DFT results

Q: What does PBE give for the (001) surface of B20 NiSi (P213) (6.8 Å film)?
A: The mean nearest-neighbour (NN) spacing is 2.324 Å, the slab thickness between the outermost nuclei is 5.358 Å and the minimum interatomic distance is 2.292 Å.

Task: estimate the r²SCAN result for Hg at the Ag position (HgAg) in AgCl2Li (I4_1/amd) (1-in-8 replacement).
Answer: computed largest eigenvalue gap in the neighborhood of the Fermi level 0.792 eV and computed occupied-unoccupied gap 0.000 eV

Task: estimate the PBE result for HfZrTiGeO8 (I-4).
Answer: mass per unit volume 6.633 g cm⁻³, mean nearest-neighbour (NN) spacing 1.881 Å, unit-cell parameter a 4.948 Å, unit-cell parameter c 10.60 Å, average nearest-neighbor distance around Ge (CN = 4) 1.791 Å and average nearest-neighbor distance around Ti (CN = 4) 1.863 Å

Q: What does PBE give for AlCo8NbTa2 (C2/m)?
A: The average nearest-neighbor distance around Ta (CN = 12) is 2.620 Å and the average nearest-neighbor distance around Nb (CN = 12) is 2.605 Å.

Task: estimate the PBE result for Rh (Fm-3m).
Answer: average volume per atom 14 Å^3/atom
In the lab, it shows a volume of 13.75 Å³/atom (diffraction).

Task: estimate the r²SCAN result for the (111) surface of L12 FePd3 (Pm-3m) (9.0 Å film).
Answer: net spin moment 1.1 Bohr magnetons per atom

Q: What does HSE06 give for 4H-S2Sn (P6_3mc)?
A: The computed minimum vertical band gap is 2.233 eV.
As measured, S2Sn (CdI2 type (C6), P-3m1) has a smallest direct gap of 2.88 eV (direct transition, optical absorption).

Q: What does PET-OMat-S (machine-learned potential) give for ZrGe2 (Cmcm)?
A: The ΔHf is -0.6 eV/atom.

Task: estimate the RPBE result for SnHfGeSiO8 (P2) (remark: doubtful: it includes the strain energy of another functional's geometry).
Answer: ΔHf -2.0 eV/atom

Task: estimate the PBE result for a (10-10) film of ZnS (about 10 Å thick).
Answer: computed band-gap energy 2.2 eV

Task: estimate the MS2 result for a (0001)-oriented surface of hcp Zn (P6_3/mmc) (slab thickness = 7.4 Å).
Answer: electron work function 4.4 eV
In experiments on it, the work function is 4.4 eV (single crystal, (0001) face, photoemission).

Q: What does PBE give for a (100)-oriented surface of BNi2 (I4/mcm) (slab thickness = 7.5 Å)?
A: The N(E) within ~0.2 eV of EF is 0.701 states/eV per atom.

Q: What does r²SCAN give for a (111)-oriented surface of Al3Cu (Pm-3m) (slab thickness = 9.0 Å)?
A: The electron work function is 4.0 eV.

Task: estimate the PBEsol result for a (010)-oriented surface of AlAs2Ga3P2 (Cm) (slab thickness = 7.9 Å).
Answer: mean nearest-neighbour (NN) spacing 2.363 Å, slab thickness between the outermost nuclei 6.611 Å and minimum interatomic distance 2.329 Å

Q: What does PBE+D3(BJ) give for a two-dimensional (2D) nanosheet of Cl8Nb3 (P-3m1) (number of layers: 2)?
A: The mean nearest-neighbour (NN) spacing is 2.473 Å, the thickness t measured between outermost atomic centres is 9.908 Å and the average interlayer spacing is 6.176 Å.

Q: What does r²SCAN give for AuCuSn8 (C222) (remark: doubtful: it includes the strain energy of another functional's geometry)?
A: The ΔHf is 0.1 eV/atom.